DFT results

crystal  space group  system  experiment  method  remark  result
tetragonal In2CaSi2  P4mm, no. 99  +2% (001) biaxial strain  -  AM05  -  density of states within about 0.2 eV of the Fermi level 0.206 states/eV per atom; energy relative to the unstrained cell 6.561 meV/atom; mean in-plane stress, positive in tension 1.739 GPa
hexagonal NbFeAs2Cl2  P-6m2, no. 187  (0001)-plane biaxial strain: +2%, cell clamped out of plane  -  r2SCAN+rVV10  -  net magnetic moment 0.35 μB/atom
Ge3N4  P31c  -  -  CHGNet 0.3.0 (machine-learned potential)  -  volume 12.7 Å³/atom
PtNi3GeSi3  Pm  -  -  PET-OMat-S (machine-learned potential)  -  bulk modulus 155 GPa
Cr2OSI2  Pmm2  at 2 GPa  -  DFT (LDA)  -  largest spin moment on one atom 3.216 μB
monoclinic InScY2N4  C2/m, no. 12  +2.4% strain along the [001] axis, no transverse cell relaxation  -  DFT-PBEsol  -  mean distance to the nearest neighbour 2.339 Å; shortest distance from In to its first shell of neighbours 2.363 Å; longest distance from In to its first shell of neighbours 2.454 Å
tetragonal Ga2HfCo2  I4/mmm, no. 139  -1% uniaxial deformation along [001]  -  DFT-PBEsol  -  density of states within about 0.2 eV of the Fermi level 0.500 states/eV per atom; energy relative to the unstrained cell 0.651 meV/atom; uniaxial stress, positive in tension -1.419 GPa
rhombohedral ordered Ge0.75Si0.25  R3m, no. 160  +2.4% shear, axes [0001] and [11-20]  -  GFN1-xTB (tight binding)  -  lowest optical phonon at the zone centre (negative if imaginary) 56.75 cm⁻¹
CdI2-type SnSe2  -  -2% (0001) biaxial strain  -  vdW-DF  -  lowest optical phonon at the zone centre (negative if imaginary) 106.3 cm⁻¹
orthorhombic AlGaPSb  Pmm2, no. 25  -  -  DFT-PBEsol  without LO-TO splitting  highest zone-center phonon frequency 395 cm-1
SrPbTi2O6  I-42m  -  -  DFT-PBEsol  doubtful  hole mass (harmonic mean over directions) 1.032 m_e
hexagonal Al3ScC3  P63/mmc, no. 194  +1% uniaxial deformation along [0001]  unstrained Al3ScC3 (P63/mmc): volume = 11.68 Å³/atom (diffraction)  DFT-PBEsol  -  volume 11.6 Å³/atom
monoclinic Zr2N2O  P21/m, no. 11  -3% (001) biaxial strain  -  PBE0@PBE  -  computed smallest direct gap 3.438 eV
K2CaC2O6  R-3m  +4.5% uniaxial strain along [1-100]  unstrained K2CaC2O6 (R-3m): highest zone-centre phonon = 1401 cm⁻¹ (Raman spectroscopy)  DFT-PBEsol  without LO-TO splitting  highest zone-center phonon frequency 1416 cm-1
hexagonal Mn2Ba2Sb2O  P63/mmc, no. 194  +1% (0001) biaxial strain  unstrained Mn2Ba2Sb2O (P63/mmc): volume = 27.50 Å³/atom (diffraction)  MACE-MPA-0 (machine-learned potential)  -  volume 29.2 Å³/atom
Ba2SnTiO6  Fm-3m  -  -  DFT-PBEsol  -  volume 13.4 Å³/atom